Simulation summary

Crystal & Space group & Case & experimental value & Theory & Remark & Result \\
\hline
RbCuTaN₂ & P4̄m2, no. 115 & keeping the RbCuVN₂ lattice & - & DFT-PBE & - & near-Fermi-level density of states (DOS, window half-width ≈ 0.2 eV) 0.512 states/eV per atom \\
LiSi & Fd3̄m, no. 227 & - & LiSi (I41/a): volume 15.70 Å³/atom (293 K, diffraction) & DFT (r2SCAN) & - & cell volume per atom 15 Å^3/atom \\
PbSi₅C₆ & P3m1, no. 156 & - & - & MACE-MPA-0 (machine-learned potential) & - & formation energy per atom 0.1 eV atom⁻¹ \\
Ta₂NbSi₆ & C222, no. 21 & ε_[010] = +1.2%, uniaxial & - & DFT (LDA) & - & near-Fermi-level density of states (DOS, window half-width ≈ 0.2 eV) 0.344 states/eV per atom \\
CoB & Pnma, no. 62 & at p = 10 GPa & - & DFT-PBE & doubtful & near-Fermi-level density of states (DOS, window half-width ≈ 0.2 eV) 0.174 states/eV per atom \\
W₄S₃Se₅ & P3m1, no. 156 & (0001)-plane biaxial strain: -3% & - & PBE+D3(BJ) & - & energy relative to the unstrained structure 29.97 meV per atom; mean in-plane normal stress in the tension-positive convention -8.778 GPa \\
ZnS & P6₃mc, no. 186 & (112̄0) plane strained biaxially by +1.6%, remaining dimensions unchanged & - & PET-OMAD-S (machine-learned potential) & - & energy relative to the unstrained structure 5.208 meV per atom; mean in-plane normal stress in the tension-positive convention 2.639 GPa \\
Gd₂Co₂AlAs & P4mm, no. 99 & - & - & DFT-PBE & - & near-Fermi-level density of states (DOS, window half-width ≈ 0.2 eV) 0.812 states/eV per atom; electron spin polarization in an energy window around EF -14.81 %; maximum atom-resolved spin moment 6.876 μ_B \\